Computed values

Calculations on tetragonal HfZrSi$_{2}$O$_{8}$ in I$\bar{4}$m2, #119 (+2% biaxial strain in the (110) plane) with DFT-PBEsol yield a calculated E$_{g}$^dir of 5.063 eV.
Calculations on trigonal In$_{2}$Ga$_{6}$Se$_{5}$S$_{3}$ in P3m1, #156 (+1.6% uniaxial strain along [11-20]) with PBE+D3(BJ) yield a lattice parameter a of 3.771 Å, a c of 31.76 Å, a D$_{calc}$ of 4.788 g/cc, a nearest-neighbor distance averaged over all atoms of 2.470 Å, a smallest first-neighbour distance of sulfur of 2.393 Å and a distance from S to its farthest first-shell neighbor of 2.515 Å.
Calculations on cubic SrAl$_{2}$ in Fd$\bar{3}$m, #227 (on the lattice of BaAl2) with r2SCAN+SOC yield a DOS within ~0.2 eV of E$_{F}$ of 0.484 states/eV per atom.
With DFT-PBEsol, we obtain for orthorhombic nickel monosilicide in Pmmn, #59 (+1.2% biaxial strain in the (010) plane) a distance from Ni to its farthest first-shell neighbor of 2.367 Å and a strain along the (010) plane normal of -1.573 %.
Calculations on HfSnS4 in C2/m with DFT-PBE (remark: doubtful) yield a DOS within ~0.2 eV of E$_{F}$ of 0.070 states/eV per atom.
Calculations on trigonal ZrSnTe$_{4}$ in P$\bar{3}$m1, #164 with rVV10 yield a DOS within ~0.2 eV of E$_{F}$ of 0.404 states/eV per atom.
Calculations on rhombohedral ordered Si$_{0.5}$Ge$_{0.25}$Sn$_{0.25}$ in R3m, #160 (+3% shear strain between [11-20] and [0001]) with PET-OMat-S (machine-learned potential) yield an elastic strain energy of 2.422 meV atom⁻¹ and a shearing stress (τ) of 1.024 GPa.
Calculations on stannite Cu$_{2}$HgGeS$_{4}$ in I$\bar{4}$2m, #121 (-1% biaxial strain in the (001) plane) with DFT (r2SCAN) yield a calculated E$_{g}$^dir of 0.397 eV. Experimentally, unstrained Cu2HgGeS4 (high-temperature orthorhombic, Pmn21) has a band gap of 1.6 eV.
Calculations on monoclinic Fe$_{4}$CoPd in Pm, #6 with PW91 (remark: doubtful: it includes the strain energy of another functional's geometry) yield a ΔH$_{f}$ of 0.1 eV atom⁻¹.
Calculations on ilmenite-type magnesium metatitanate (-3% uniaxial strain along [11-20]) with DFT-PBEsol (remark: doubtful) yield a harmonic mean of the directional hole effective masses of 1.691 m0.
Calculations on FeCo3Si4 in R3 with SevenNet-l3i5 (machine-learned potential) yield an elastic tensor component C$_{44}$ of 68.61 GPa.
With PET-MAD-S 1.6 (machine-learned potential), we obtain for rhombohedral gallium(III) phosphide in R$\bar{3}$m, #166 a VRH shear modulus G of 50.72 GPa, a Young's modulus (Voigt–Reuss–Hill average) of 124.9 GPa, a total energy per atom referenced to the zinc-blende (B3) structure of 130.9 meV atom⁻¹, a ν$_{VRH}$ of 0.231, a Vickers hardness predicted by an empirical model of 7.658 GPa and a polycrystalline longitudinal sound velocity of 5.930 km/s. In the lab, GaP (F-43m) shows a shear modulus of 55.3 GPa (isotropic average of measured elastic constants), a Young's modulus of 140 GPa, a Poisson's ratio of 0.31 (single crystal), a Vickers hardness of 9.4 GPa (50 g load) and a longitudinal speed of sound of 6.33 km/s.
Calculations on orthorhombic Al$_{3}$B$_{3}$N$_{5}$P in Amm2, #38 with LAK yield a DOS within ~0.4 eV of E$_{F}$ of 0.071 states/eV per atom.
Calculations on 10H-SiC in P3m1 (-1.2% uniaxial strain along [0001]) with DFT-PBEsol yield a calculated bandgap energy of 1.8 eV. In the lab, unstrained SiC (phase not stated) shows a band gap of 2.3 eV (298 K, one of two polymorphs).
With MACE-MPA-0 (machine-learned potential), we obtain for θ-Al$_{2}$Cu in I4/mcm, #140 an average volume per atom of 15 Å3/atom. Experimentally, it has a volume of 14.96 Å³/atom (diffraction).
Calculations on orthorhombic ordered Sn$_{0.2}$Si$_{0.8}$C in Imm2, #44 (+0.5% biaxial strain in the (001) plane) with mBJ (remark: doubtful) yield a harmonic mean of the directional hole effective masses of 0.646 m0.
Calculations on cubic V$_{2}$WNb in Fm$\bar{3}$m, #225 with DFT-PBEsol yield an average volume per atom of 15 Å3/atom.
Calculations on monoclinic Nb$_{2}$O$_{2}$F$_{3}$ in C2/c, #15 (+2% biaxial strain in the (001) plane) with PET-MAD-S 1.6 (machine-learned potential) yield an average volume per atom of 13 Å3/atom. Measurements on unstrained Nb2O2F3 (C2/c) find a volume of 12.79 Å³/atom (296 K, diffraction).
With DFT-PBE, we obtain for half-Heusler HfPtGe in F-43m a harmonic mean of the directional hole effective masses of 0.295 m0, a VRH shear modulus G of 60.99 GPa, a Young's modulus (Voigt–Reuss–Hill average) of 161.2 GPa, an elastic tensor component C$_{11}$ of 207.1 GPa and an elastic tensor component C$_{12}$ of 121.8 GPa.
With PET-OMAD-S (machine-learned potential), we obtain for tetragonal BaMgMoWO$_{8}$ in I$\bar{4}$, #82 (remark: without LO-TO splitting) a top zone-centre optical mode of 879 cm⁻¹.
Calculations on NbTi3O8 in P2/m with GFN1-xTB (tight binding) yield an average volume per atom of 9 Å3/atom.
Calculations on ZrO2 in P42/nmc with hybrid DFT (HSE06) yield a calculated bandgap energy of 5.7 eV. Measurements on it find a band gap of 5.8 eV (tetragonal).
With r2SCAN+rVV10, we obtain for monoclinic NbPtS$_{4}$ in P2/m, #10 a DOS within ~0.2 eV of E$_{F}$ of 0.599 states/eV per atom.
Calculations on Al2ZrO5 in Cmcm (+3% biaxial strain in the (001) plane) with DFT (r2SCAN) yield a distance from Al to its farthest first-shell neighbor of 2.153 Å and a strain along the (001) plane normal of -3.026 %.